Computed values

At the DFT (LDA) level, Ni3In4 in I4/mmm shows a density of 9.535 g/cm3, an avg. NN distance r_NN of 2.661 Å, an a of 3.052 Å, a lattice parameter c of 23.76 Å and an average Ni-site bond length (12 nearest neighbors) of 2.793 Å.

At the DFT (PBEsol) level, SnFeMo in #194 (-1% biaxial strain in the (0001) plane) shows a magnetic moment of 0.00 μB per atom.

According to LAK, Al2YLaO6 in #123 has an electron band mass of 0.52 m0.

At the PET-OMat-S (machine-learned potential) level, CdKCO3F in #187 shows a V/N of 14.7 Å³/atom. Measurements on CdKCO3F (P-6m2) find a volume of 14.44 Å³/atom (293 K, diffraction).

According to DFT (PBE), Ga8N5P3 in #156 (+1.5% biaxial strain in the (0001) plane) has a strain perpendicular to the (0001) plane of -0.815 %.

At the DFT (r2SCAN) level, Ag3TlSe2 in #12 (-0.8% biaxial strain in the (001) plane) shows a V/N of 23.8 Å³/atom.

According to revPBE, delta3-MoN (-1% biaxial strain in the (0001) plane) has a density of states within about 0.4 eV of the Fermi energy of 0.415 states/eV per atom.

At the HSEsol level, zinc-blende SnC shows a calculated direct gap E_g,dir of 1.617 eV.